PBE run on orthorhombic CuPdPtS3 (Imm2, #44), compare: mixture finished: PBE-optimized volume = 18.72 Å3/atom, energy of formation calculated with the PBE functional = -0.328 eV/atom
r2SCAN+rVV10 run on cubic TiS2 finished: mass density = 3.21 g/cm³, E_compound − E_competing phases = 15 meV per atom, cohesive energy = 5.19 eV/atom; vs measured: TiS2 (P-3m1): density 3.22 g/cm³ (293 K), cohesive energy 4.94 eV per atom (heats of formation)
r2SCAN run on cubic Cs2SeCl6 (Fm-3m, #225) finished: high-frequency dielectric constant ε∞ (r2SCAN) = 3.41
PBE run on LiVO3 (R3c) finished: calculated band-gap energy = 2.41 eV; vs measured: LiVO3 (C2/c): band gap 3.1 eV (powder, 295 K, diffuse reflectance)